First-principles data

W4Mo3 (space group I4/mmm) was studied in r²SCAN, where its elastic tensor component C11 equals 528 GPa, its elastic tensor component C12 equals 186 GPa, its elastic tensor component C13 equals 183 GPa, its elastic tensor component C33 equals 530 GPa, its elastic tensor component C44 equals 132 GPa and its elastic tensor component C66 equals 131 GPa. Within r2SCAN+rVV10, CaHPO3·H2O (space group P21/c) is found to have an elastic tensor component C46 of -7.6 GPa. Within r²SCAN, Rb3NaV2O7 (space group C2/m) is found to have an elastic tensor component C44 of 21.2 GPa, an elastic tensor component C55 of 15.9 GPa, an elastic tensor component C66 of 20.2 GPa, an elastic tensor component C15 of -13.6 GPa, an elastic tensor component C25 of -2.0 GPa and an elastic tensor component C35 of -3.6 GPa. LaMg11Pd (space group C2/m) was studied in r²SCAN, where its elastic tensor component C11 equals 79.6 GPa, its elastic tensor component C12 equals 27.8 GPa, its elastic tensor component C13 equals 24.4 GPa, its elastic tensor component C22 equals 78.7 GPa, its elastic tensor component C23 equals 33.3 GPa and its elastic tensor component C33 equals 80.7 GPa. Within r²SCAN, alpha-MoSi2 (space group I4/mmm) is found to have an elastic tensor component C11 of 420 GPa, an elastic tensor component C12 of 115 GPa, an elastic tensor component C13 of 93.6 GPa, an elastic tensor component C33 of 541 GPa, an elastic tensor component C44 of 213 GPa and an elastic tensor component C66 of 204 GPa. When MoSi2 (I4/mmm) is measured, the C11 is 417 GPa, the C12 is 115 GPa (C11b, single crystal, 0 K values), the C13 is 83.8 GPa, the C33 is 514.5 GPa, the C44 is 207 GPa (C11b, single crystal, 0 K values) and the C66 is 200 GPa (C11b, single crystal, 0 K values). ScTi2N3 (space group Immm) was studied in r²SCAN, where its elastic tensor component C44 equals 180 GPa, its elastic tensor component C55 equals 203 GPa and its elastic tensor component C66 equals 183 GPa. Within r2SCAN+U, VWF6 (space group R-3) is found to have an elastic tensor component C15 of 2.7 GPa. LiIrB (space group Fddd) was studied in r²SCAN, where its elastic tensor component C11 equals 236 GPa, its elastic tensor component C12 equals 151 GPa, its elastic tensor component C13 equals 140 GPa, its elastic tensor component C22 equals 261 GPa, its elastic tensor component C23 equals 93.4 GPa and its elastic tensor component C33 equals 297 GPa. Within r²SCAN, BaSrMg2Sn2 (space group P-3m1) is found to have an elastic tensor component C11 of 87.2 GPa, an elastic tensor component C12 of 16.9 GPa, an elastic tensor component C13 of 25.0 GPa, an elastic tensor component C33 of 22.8 GPa, an elastic tensor component C44 of 29.8 GPa and an elastic tensor component C14 of 3.1 GPa. Within r2SCAN+U, LiCaCoF6 (space group C2/c) (remark: elastically unstable) is found to have an elastic tensor component C11 of 111 GPa, an elastic tensor component C12 of 47.1 GPa, an elastic tensor component C13 of 53.2 GPa, an elastic tensor component C22 of 87.9 GPa, an elastic tensor component C23 of 60.1 GPa and an elastic tensor component C33 of 98.9 GPa. Within r2SCAN+U, CaVO3 (space group P-1) is found to have an elastic tensor component C24 of -13.6 GPa, an elastic tensor component C25 of 27.8 GPa, an elastic tensor component C26 of 1.5 GPa, an elastic tensor component C34 of -4.2 GPa, an elastic tensor component C35 of -2.7 GPa and an elastic tensor component C36 of -3.1 GPa. Within r2SCAN+rVV10, BaFeB (space group P4/nmm) is found to have an elastic tensor component C11 of 119 GPa, an elastic tensor component C12 of -6.9 GPa, an elastic tensor component C13 of 16.2 GPa, an elastic tensor component C33 of 59.3 GPa, an elastic tensor component C44 of 2.8 GPa and an elastic tensor component C66 of 50.5 GPa.